First-principles data

DFT-r2SCAN run on LaScHfO5 (space group Pna2_1) finished: volume = 12 Å³ per atom
r²SCAN+rVV10 run on Ba2Mn2BeAs2Te2 (space group P-4m2), (103) surface (remark: may be polar) finished: surface energy = 0.8 J/m²
DFT-PBEsol run on Li4MgTiGa2 (space group P-4m2) finished: formation energy = -0.2 eV per atom
r²SCAN+U run on Cu6B12O25 (space group P1) finished: shear modulus = 104 GPa, Young's modulus = 262 GPa
DFT-r2SCAN run on La2AlCr2N5 (space group P-1) finished: density = 5.99 g/cm³, energy above competing phases = 137 meV/atom, cohesive energy = 5.39 eV/atom, states at Fermi level = 0.09 per eV per atom
DFT-r2SCAN run on Cr2Cu5Ga3 (space group C2/m) finished: formation energy = -0.1 eV per atom
DFT-r2SCAN run on MnBe3 (space group P4/mmm) finished: shear modulus = 120 GPa, Young's modulus = 272 GPa
DFT-r2SCAN run on NbV3Cr4Al4 (space group P-3m1) finished: formation energy = -0.2 eV per atom
the learned potential PET-MAD, at its own relaxed structure and not DFT's run on zinc monoantimonide (space group P4/nmm) finished: volume in a learned potential, at its own relaxed structure = 22.69 Å³ per atom, formation energy in a learned potential, at its own relaxed structures = 0.095 eV per atom, energy above rivals in a learned potential, at its own relaxed structures = 179 meV per atom [experiment: ZnSb (Pbca): volume 24.41 Å³/atom (diffraction), formation enthalpy -3.5 kcal/mol (298 K)]
DFT-HSE06 run on CoF2 (space group P42/mnm) finished: largest atomic moment = 2.65 μB, magnetisation = 0.00 T, lead of parallel spins over the best other order = -12 meV per magnetic atom [experiment: ordered moment 2.57 μB (for Co, at a low temperature)]
r²SCAN+U run on CuCd2O3 (space group P2_1/c) finished: bulk modulus = 144 GPa
DFT-r2SCAN run on Cu2IrMoRe2S8 (space group I-42m), (101) surface (remark: may be polar) finished: surface energy = 1.0 J/m²